{"formula": "TaMo2", "sg": "I4/mmm, no. 139", "xc": "PET-OMAD-S (machine-learned potential)", "volume per atom [Å³/atom]": 16.0}
{"formula": "zinc-blende SiGe", "sg": "F-43m", "case": "-1.6% biaxial strain in the (001) plane", "xc": "GFN1-xTB (tight binding)", "strain energy per atom [meV/atom]": 4.484, "avg. in-plane stress (+ = tension) [GPa]": -1.959}
{"formula": "zinc-blende aluminum arsenide", "sg": "F-43m, no. 216", "case": "(110) in-plane biaxial strain of +1.5%, no out-of-plane cell relaxation", "xc": "GFN1-xTB (tight binding)", "lowest q = 0 optical phonon frequency ν_opt (minus sign if imaginary) [cm⁻¹]": 316.1}
{"formula": "PbMgSe2", "sg": "R-3m", "xc": "PBEsol", "volume per atom [Å³/atom]": 24.3}
{"formula": "Mo2IrCu", "sg": "Pmm2, no. 25", "xc": "PBE", "density of states N(E) averaged over approximately E_F ± 0.2 eV [states/eV per atom]": 0.712, "average Fermi velocity [10⁵ m/s]": 3.848}
{"formula": "AlWMoNi", "sg": "F-43m", "xc": "PBEsol", "remark": "without LO-TO splitting", "highest-frequency Γ mode without LO–TO splitting [cm⁻¹]": 314}
{"formula": "YScGa2N4", "sg": "P4mm", "xc": "r²SCAN", "ρ_calc [g/cc]": 5.906, "mean distance to the closest neighbouring atom [Å]": 2.030, "a-axis lattice constant [Å]": 3.284, "unit-cell edge length c [Å]": 8.585, "mean distance d_avg of the 6 nearest atoms from the Ga site [Å]": 2.221}
{"formula": "rock-salt sodium bromide", "sg": "Fm-3m, no. 225", "xc": "PBEsol", "remark": "without LO-TO splitting", "highest-frequency Γ mode without LO–TO splitting [cm⁻¹]": 138, "measured": "NaBr (Fm-3m): highest zone-centre phonon = 135 cm⁻¹ (film, far-infrared transmission)"}
{"formula": "InBPSb", "sg": "R3m", "case": "+3% biaxial strain in the (0001) plane", "xc": "PBEsol", "a-axis lattice constant [Å]": 4.016, "unit-cell edge length c [Å]": 19.35, "ρ_calc [g/cc]": 5.131, "mean distance to the closest neighbouring atom [Å]": 2.211, "d_min(P–first shell) [Å]": 1.952, "largest P–ligand distance in the first coordination shell [Å]": 1.952}
{"formula": "Al3PAs2", "sg": "P3m1", "case": "-1% biaxial strain in the (10-10) plane", "xc": "PBEsol", "lowest q = 0 optical phonon frequency ν_opt (minus sign if imaginary) [cm⁻¹]": 62.78, "lattice thermal conductivity at 300 K, averaged over x, y and z [W/m·K]": 46.13, "κ_L perpendicular to c at 300 K [W/m·K]": 50.92, "lattice thermal conductivity parallel to c (300 K) [W/m·K]": 36.54, "average κ_L at 300 K (isotopically pure) [W/m·K]": 46.13}
{"formula": "CaZn2Sb2", "sg": "P-3m1, no. 164", "xc": "PBEsol", "a-axis lattice constant [Å]": 4.418, "unit-cell edge length c [Å]": 7.342, "ρ_calc [g/cc]": 5.545, "mean distance to the closest neighbouring atom [Å]": 2.775, "measured": "a = 4.434, c = 7.449 Å (trigonal CaAl2Si2 type, 173 K, single crystal x-ray diffraction)"}
{"formula": "NbCu", "sg": "P6_3/mmc, no. 194", "xc": "PBEsol", "lowest q = 0 optical phonon frequency ν_opt (minus sign if imaginary) [cm⁻¹]": 142.4}
{"formula": "Ru2Cu", "sg": "P-3m1", "xc": "PBEsol", "remark": "without LO-TO splitting", "highest-frequency Γ mode without LO–TO splitting [cm⁻¹]": 266}
{"formula": "rock-salt niobium monocarbide", "sg": "Fm-3m, no. 225", "case": "+0.75% strain applied along the [001] axis", "xc": "PBEsol", "volume per atom [Å³/atom]": 11.1, "measured": "unstrained NbC (Fm-3m): volume = 11.16 Å³/atom (diffraction)"}
{"formula": "antifluorite sodium telluride", "xc": "PBEsol", "G_Hill [GPa]": 11.70, "Hill Young's modulus E_H [GPa]": 29.45, "stiffness matrix element C11 [GPa]": 34.40, "stiffness matrix element C12 [GPa]": 13.27, "stiffness matrix element C44 [GPa]": 12.53}
{"formula": "zinc-blende BP", "sg": "F-43m", "case": "-1% uniaxial strain along [110]", "xc": "HSE06", "calculated lowest direct bandgap [eV]": 4.208, "measured": "BP (F-43m): smallest direct gap = 4.25 eV (film, photo- and electroreflectance)"}
{"formula": "TiTaCu2", "sg": "Pmmm, no. 47", "xc": "WC", "density of states N(E) averaged over approximately E_F ± 0.2 eV [states/eV per atom]": 0.934, "average Fermi velocity [10⁵ m/s]": 4.016}
{"formula": "boron nitride", "sg": "F-43m, no. 216", "case": "under an applied pressure of 2 GPa", "xc": "GFN1-xTB (tight binding)", "volume per atom [Å³/atom]": 5.9, "measured": "BN (F-43m) at ambient pressure: volume = 5.91 Å³/atom (diffraction)"}
{"formula": "tetragonal LaC2", "sg": "I4/mmm", "case": "-1% biaxial strain in the (001) plane", "xc": "SevenNet-0 (machine-learned potential)", "volume per atom [Å³/atom]": 16.8, "measured": "unstrained LaC2 (I4/mmm): volume = 16.95 Å³/atom (diffraction)"}
{"formula": "ZrW3Al2C2", "sg": "P3m1", "xc": "PBEsol", "stiffness matrix element C33 [GPa]": 329.4, "stiffness matrix element C44 [GPa]": 149.5, "ν_H": 0.246, "v_L (polycrystal) [km/s]": 5.774, "transverse acoustic velocity v_T in polycrystalline form [km/s]": 3.349, "θ_D from the mean sound velocity [K]": 460.7}
{"formula": "molybdenum dihydride", "sg": "Fm-3m, no. 225", "xc": "r²SCAN", "volume per atom [Å³/atom]": 7.1}
{"formula": "half-Heusler ScNiSb", "sg": "F-43m, no. 216", "case": "biaxially strained by +1% in the (111) plane", "xc": "PBEsol", "remark": "without LO-TO splitting", "highest-frequency Γ mode without LO–TO splitting [cm⁻¹]": 244}
{"formula": "rock-salt lead telluride", "case": "biaxially strained by +1.5% in the (001) plane", "xc": "PBE", "strain energy per atom [meV/atom]": 4.921, "avg. in-plane stress (+ = tension) [GPa]": 1.499}
{"formula": "NiIr3", "sg": "P4/mmm", "xc": "PBEsol", "room-temperature resistivity [micro-ohm cm]": 7.7}
{"formula": "3R-CuRhO2", "xc": "PET-OMat-S (machine-learned potential)", "G_Hill [GPa]": 32.20, "Hill Young's modulus E_H [GPa]": 90.40, "stiffness matrix element C11 [GPa]": 199.5, "stiffness matrix element C12 [GPa]": 92.56, "stiffness matrix element C13 [GPa]": 138.0, "stiffness matrix element C33 [GPa]": 371.7}
{"formula": "silver", "sg": "Fm-3m, no. 225", "xc": "r²SCAN", "volume per atom [Å³/atom]": 17.3, "measured": "volume = 17.06 Å³/atom (diffraction)"}
{"formula": "AlBP2", "sg": "P-4m2, no. 115", "case": "biaxially strained by -1.5% in the (110) plane", "xc": "PBEsol", "G_Hill [GPa]": 75.21, "Hill Young's modulus E_H [GPa]": 187.6, "strain energy per atom [meV/atom]": 4.892, "avg. in-plane stress (+ = tension) [GPa]": -3.256, "ν_H": 0.247}
{"formula": "wurtzite zinc selenide", "sg": "P6_3mc, no. 186", "xc": "LDA", "total energy per atom referenced to the zinc-blende (B3) structure [meV/atom]": 2.48}
{"formula": "A15 Nb3Ir", "case": "same cell size and shape as Nb3Au", "xc": "PBEsol", "total EPC strength λ": 0.612, "mean free path l_e of conduction electrons at 300 K [nm]": 4.079}
{"formula": "defect chalcopyrite cadmium gallium telluride", "xc": "PET-OMAD-S (machine-learned potential)", "G_Hill [GPa]": 17.70, "Hill Young's modulus E_H [GPa]": 44.13, "stiffness matrix element C11 [GPa]": 42.00, "stiffness matrix element C12 [GPa]": 17.95, "stiffness matrix element C13 [GPa]": 23.78, "stiffness matrix element C33 [GPa]": 48.34}
{"formula": "RhGa3", "sg": "Pm-3m, no. 221", "xc": "r²SCAN", "remark": "doubtful", "average Fermi velocity [10⁵ m/s]": 4.720}
{"formula": "hcp Zn", "sg": "P63/mmc", "case": "at 5 GPa", "xc": "r²SCAN", "bulk resistivity × MFP, basal plane [10⁻¹⁶ Ω m²]": 10.63, "ρ_0λ along c [10⁻¹⁶ Ω m²]": 7.296}